{"compound": "rosiaite (lead metaantimonate)", "method": "LAK", "V/N [A^3/atom]": 15.0, "expt.": "volume = 14.54 Å³/atom (diffraction)"}
{"compound": "TiCoSn", "space_group": "P-62m, No. 189", "method": "r²SCAN", "V/N [A^3/atom]": 15.7, "expt.": "TiCoSn (F-43m): volume = 17.97 Å³/atom (diffraction)"}
{"compound": "HfTiAsSb", "space_group": "P3m1, No. 156", "system": "P3m1-ordered, unlike-pair fraction 25%", "method": "r²SCAN", "mass density [g/cm^3]": 8.482, "mean nearest-neighbour (NN) spacing [Å]": 2.692, "unit-cell edge length a [Å]": 3.845, "c-axis length [Å]": 25.87}
{"compound": "ZnHfO3", "space_group": "R-3, No. 148", "method": "HSE06", "computed band gap [eV]": 5.82}
{"compound": "InGa3P2As2", "space_group": "R3m, No. 160", "system": "at 8 GPa", "method": "HSE06", "remark": "doubtful: the cell isn't fully relaxed", "V/N [A^3/atom]": 21.0}
{"compound": "Ba2CuO3", "space_group": "Immm, No. 71", "system": "+3.6% biaxial strain in (001), no Poisson relaxation", "method": "PET-OMat-S (machine-learned potential)", "E_strain [meV atom⁻¹]": 22.34, "average in-plane stress (tensile positive) [GPa]": 5.097}
{"compound": "TiReSe4", "space_group": "P2/m, No. 10", "method": "rev-vdW-DF2", "mean distance d_avg of the 6 nearest atoms from the Re site [Å]": 2.541}
{"compound": "Ta2Pt2AlIn", "space_group": "P-4m2, No. 115", "method": "r²SCAN", "elastic tensor component C33 [GPa]": 267.8, "elastic tensor component C44 [GPa]": 93.74, "ν (Hill average)": 0.306, "polycrystalline longitudinal sound velocity [km s⁻¹]": 4.748, "polycrystalline transverse sound velocity [km s⁻¹]": 2.510, "Debye temperature from elastic constants [K]": 312.0}
{"compound": "PbBiSbB2O7", "space_group": "R3, No. 146", "system": "lattice parameters set to BaBiSbB2O7 values", "method": "r²SCAN", "average electron effective mass [m₀]": 0.63}
{"compound": "copper zinc tin sulphide (Cu2ZnSnS4)", "space_group": "Aem2, No. 39", "method": "r²SCAN", "V/N [A^3/atom]": 20.1, "expt.": "Cu2ZnSnS4 (I-4): volume = 20.02 Å³/atom (293 K, diffraction)"}
{"compound": "C4H12I4N2", "space_group": "P-1, No. 2", "system": "at 3 GPa", "method": "LDA", "reciprocal of the direction-averaged inverse hole effective mass [m₀]": 1.176}
{"compound": "MnFe2PdNi2", "space_group": "Pmmm, No. 47", "method": "PBEsol", "remark": "not the ground state; doubtful", "electronic density of states near the Fermi level (within about 0.2 eV) [states/eV per atom]": 1.097, "max. atomic spin moment ms [Bohr magnetons]": 2.640}
{"compound": "YSc2Pd3", "space_group": "P4/mmm, No. 123", "system": "under biaxial strain of -0.8% in the (001) plane", "method": "PBEsol", "V/N [A^3/atom]": 18.3}
{"compound": "ZrRhAl5", "space_group": "P4/mmm", "system": "-1.6% biaxial strain in the (100) plane", "method": "SCAN", "electronic density of states near the Fermi level (within about 0.2 eV) [states/eV per atom]": 0.307}
{"compound": "VRu7", "space_group": "P-6m2, No. 187", "method": "PBEsol+SOC", "electronic density of states near the Fermi level (within about 0.2 eV) [states/eV per atom]": 1.018}
{"compound": "disilver oxide (Ag2O)", "space_group": "P4_2/mnm, No. 136", "method": "MACE-MPA-0 (machine-learned potential)", "V/N [A^3/atom]": 16.7, "expt.": "Ag2O (Pn-3m): volume = 17.98 Å³/atom (diffraction)"}
{"compound": "rocksalt indium monoarsenide", "space_group": "Fm-3m, No. 225", "method": "PBEsol", "electronic density of states near the Fermi level (within about 0.2 eV) [states/eV per atom]": 0.569, "average Fermi velocity [10⁵ m/s]": 8.465}
{"compound": "lithium indate (LiInO2)", "space_group": "R-3m, No. 166", "method": "r²SCAN", "V/N [A^3/atom]": 13.5}
{"compound": "AuNi2InSn4", "space_group": "P-3m1", "method": "PBEsol", "ΔHf [eV atom⁻¹]": -0.21}
{"compound": "TmCuGe", "space_group": "P63mc", "system": "+2.4% uniaxial strain along [11-20]", "method": "SevenNet-0 (machine-learned potential)", "V/N [A^3/atom]": 18.4}
{"compound": "CO2", "space_group": "P42/mnm", "method": "rVV10", "remark": "doubtful: two programs disagree under rVV10", "V/N [A^3/atom]": 14.0, "expt.": "CO2 (Pa-3): volume = 14.82 Å³/atom (150 K, diffraction)"}
{"compound": "La3VSb5", "space_group": "P6_3/mcm, No. 193", "method": "PET-OMat-S (machine-learned potential)", "remark": "without LO-TO splitting", "highest phonon wavenumber at q = 0 (without LO–TO splitting) [cm-1]": 181}
{"compound": "Mn5Sn2Si", "space_group": "Cmmm, No. 65", "method": "HSE06", "magnetization M [Bohr magnetons per atom]": 1.63}
{"compound": "In2Ga2AlSb5", "space_group": "C222", "method": "HSE06", "computed band gap [eV]": 0.76}